Fe3O(HPO4)2(OH)3 [Cm] by r2SCAN+U+rVV10 -> mass density 2.83 g/cm3, decomposition energy ΔEd (compound minus competing phases) 115 meV/atom
La2O3 [Pnma] by r²SCAN -> mass density 6.83 g/cm3, decomposition energy ΔEd (compound minus competing phases) 75 meV/atom, cohesive energy per atom 6.88 eV/atom; vs measured: La2O3 (P-3m1): density = 6.51 g/cm³ (theoretical full density), cohesive energy = 7.03 eV per atom (with the zero-point motion left in, extrapolated to 0 K, from enthalpies of formation and atomisation)